DFT results

r2SCAN gives LaTaSi3 (P63/mmc) a states at the Fermi level per eV per atom of its element (La 5d) of 0.30, a states at the Fermi level per eV per atom of its element (La 4f) of 0.15, a states at the Fermi level per eV per atom of its element (Ta 5d) of 1.03 and a states at the Fermi level per eV per atom of its element (Si 3p) of 0.23.
r2SCAN gives MgTi4SnC2 (P-6m2) an electrons per atom (filled shells, Ti 3d) of 2.9, a band centre from the Fermi level (filled shells, Ti 3d) of -2.24 eV, an electrons per atom (filled shells, Sn 5s) of 1.4, a band centre from the Fermi level (filled shells, Sn 5s) of -7.80 eV, an electrons per atom (filled shells, Sn 5p) of 2.9 and an electrons per atom (filled shells, C 2p) of 3.4.
When BaHgS4Sn (Ama2) is measured, the band gap is 2.77 eV (powder). r2SCAN+rVV10 predicts that BaHgS4Sn (#34) has a theoretical least direct gap with spin-orbit coupling of 2.34 eV.
r2SCAN gives Sr3Au6Sn5 (Pmmn) a nearest neighbours (Au–Sn) of 2.74 Å, a nearest neighbours (Au–Au) of 2.82 Å and a nearest neighbours (Sr–Au) of 3.32 Å.
r2SCAN gives Au6Ca5Zn (#71) a permittivity at 633 nm (ε1) of -7.4 and a permittivity at 633 nm (ε2) of 11.
r2SCAN+rVV10 predicts that C9H9CuIN3 (P-1) has a bulk modulus of 13 GPa.
r2SCAN predicts that Cu4Hf3Si4 (#71) has an energy of formation of -0.52 eV/atom.
r2SCAN gives La3Au8Sn3 (Immm) an absorption of a small sphere in water (400 to 700 nm) of 19 μm²/μm³ and an absorption of a small sphere in water (700 to 1350 nm) of 3.5 μm²/μm³.
r2SCAN gives Al2GeRu3 (#65) a permittivity at 633 nm (ε1) of 2.8 and a permittivity at 633 nm (ε2) of 4.7.
r2SCAN+U shifted to the HSE06 gap predicts that CaLa2MnO6 (#148) has a refractive index at 589 nm (across c) of 2.24 and a refractive index at 589 nm (along c) of 2.19.
HSE06 gives ClI5Tl2Zr (#107) a theoretical least direct gap of 2.17 eV, a theoretical band gap with spin-orbit coupling of 1.92 eV and a theoretical least direct gap with spin-orbit coupling of 1.92 eV.
r2SCAN predicts that Li2MoO6Te (#14) has an electrons per atom (filled shells, Mo 4d) of 3.4, a band centre from the valence band top (filled shells, Mo 4d) of -4.20 eV, an electrons per atom (filled shells, Te 5s) of 1.4, a band centre from the valence band top (filled shells, Te 5s) of -7.87 eV, an electrons per atom (filled shells, Te 5p) of 1.9 and a band centre from the valence band top (filled shells, Te 5p) of -3.94 eV.